- hexagonal close-packed Ni: GGA-PBE (remark: without LO-TO splitting) highest optical phonon frequency at Γ 283 cm-1
- In3GaN4 (P-43m): PBE+D3 (remark: without LO-TO splitting) highest optical phonon frequency at Γ 586 cm-1
- Li2SnWTe6 (R3): PET-OMat-S (machine-learned potential) (remark: without LO-TO splitting) highest optical phonon frequency at Γ 277 cm-1
- beta-HfNCl, +1.5% biaxial strain in the (0001) plane: PBE+D3(BJ) (remark: without LO-TO splitting) highest optical phonon frequency at Γ 621 cm-1; vs measured: unstrained HfNCl (R-3m): highest zone-centre phonon 633 cm⁻¹ (Raman spectroscopy)
- WSeTe (P-3m1): rev-vdW-DF2 (remark: without LO-TO splitting) highest optical phonon frequency at Γ 275 cm-1
- hcp Fe (P6_3/mmc), +0.75% biaxial strain in the (10-10) plane: GGA-PBE (remark: doubtful; without LO-TO splitting) highest optical phonon frequency at Γ 310 cm-1
- SnGeO4 (Cmmm): MACE-MPA-0 (machine-learned potential) (remark: without LO-TO splitting) highest optical phonon frequency at Γ 733 cm-1
- LiInO2 (I4_1/amd), -1.2% biaxial strain in the (001) plane: GGA-PBEsol (remark: without LO-TO splitting) highest optical phonon frequency at Γ 578 cm-1
- ScInN2 (P-3m1): GGA-PBE (remark: without LO-TO splitting) highest optical phonon frequency at Γ 607 cm-1
- MgSnO3 (R3m): rev-vdW-DF2 (remark: without LO-TO splitting) highest optical phonon frequency at Γ 693 cm-1
- SiGe (P-3m1): r²SCAN (remark: without LO-TO splitting) highest optical phonon frequency at Γ 482 cm-1; vs measured: Si0.5Ge0.5 (diamond-type random alloy, Fd-3m): highest zone-centre phonon 490 cm⁻¹ (film, 300 K, Raman scattering)
- TaGe (P6_3/mmc): GGA-PBEsol (remark: without LO-TO splitting) highest optical phonon frequency at Γ 305 cm-1
- Cs2LiGaH4F2 (C2/m), +1% uniaxial strain along [001]: GGA-PBEsol (remark: without LO-TO splitting) highest optical phonon frequency at Γ 1488 cm-1
- BVC2 (P6_3mc): PET-OMat-S (machine-learned potential) (remark: without LO-TO splitting) highest optical phonon frequency at Γ 746 cm-1
- CdZnSe2 (R-3m): PET-MAD-S 1.6 (machine-learned potential) (remark: without LO-TO splitting) highest optical phonon frequency at Γ 178 cm-1
- wurtzite GaN (P63mc): GGA-PBE (remark: without LO-TO splitting) highest optical phonon frequency at Γ 654 cm-1; vs measured: highest zone-centre phonon 692 cm⁻¹ (300 K, inelastic x-ray scattering)
- GeO2 (P6_422), on the lattice of TiO2: GGA-PBEsol (remark: without LO-TO splitting) highest optical phonon frequency at Γ 823 cm-1; vs measured: unstrained GeO2 (rutile, P42/mnm): highest zone-centre phonon 870 cm⁻¹ (B2g Raman)
- GaAlAs2 (P-4m2): GGA-PBEsol (remark: without LO-TO splitting) highest optical phonon frequency at Γ 383 cm-1
- InAl3O6 (R3): MACE-MPA-0 (machine-learned potential) (remark: without LO-TO splitting) highest optical phonon frequency at Γ 692 cm-1
- GaAlN2 (P3m1), +1.5% uniaxial strain along [1-100]: PET-OMat-S+D3(BJ) (machine-learned potential) (remark: without LO-TO splitting) highest optical phonon frequency at Γ 701 cm-1
- Ge2SSe, 2D sheet, +2% biaxial strain in its plane: GGA-PBEsol (remark: without LO-TO splitting) highest optical phonon frequency at Γ 318 cm-1
- rock-salt ZrN (Fm-3m): RPBE (remark: without LO-TO splitting) highest optical phonon frequency at Γ 463 cm-1
- La5YO9 (P3m1): SevenNet-l3i5 (machine-learned potential) (remark: without LO-TO splitting) highest optical phonon frequency at Γ 554 cm-1
- TaMoN (R3m): PET-OMAD-S (machine-learned potential) (remark: without LO-TO splitting) highest optical phonon frequency at Γ 661 cm-1
- berndtite (SnS2) (P-3m1), +2% uniaxial strain along [1-100], other dimensions held: PBE+D3(BJ) (remark: without LO-TO splitting) highest optical phonon frequency at Γ 328 cm-1; vs measured: unstrained SnS2 (P-3m1): highest zone-centre phonon 339 cm⁻¹ (single crystal, room-temperature far-infrared reflectivity)
- ThS (Fm-3m): MACE-MPA-0 (machine-learned potential) (remark: without LO-TO splitting) highest optical phonon frequency at Γ 276 cm-1
- Ca6BiSbN2 (Fm-3m): PET-OMat-S (machine-learned potential) (remark: without LO-TO splitting) highest optical phonon frequency at Γ 404 cm-1
- In3GaSe3S (P3m1), at 1 GPa: PET-OMAD-S+D3(BJ) (machine-learned potential) (remark: without LO-TO splitting) highest optical phonon frequency at Γ 290 cm-1
- ScSbSeTe2, 2D sheet, on the lattice of AsSbSeTe2: MACE-MPA-0 (machine-learned potential) (remark: without LO-TO splitting) highest optical phonon frequency at Γ 229 cm-1
- Ca2AsCl (P3m1), +3% biaxial strain in the (0001) plane, other dimensions held: GGA-PBEsol (remark: without LO-TO splitting) highest optical phonon frequency at Γ 234 cm-1
- In7N2P3As2 (Imm2): GFN1-xTB (tight binding) (remark: without LO-TO splitting) highest optical phonon frequency at Γ 384 cm-1
- GeSi7C8 (Pm): PET-OMAD-S (machine-learned potential) (remark: without LO-TO splitting) highest optical phonon frequency at Γ 892 cm-1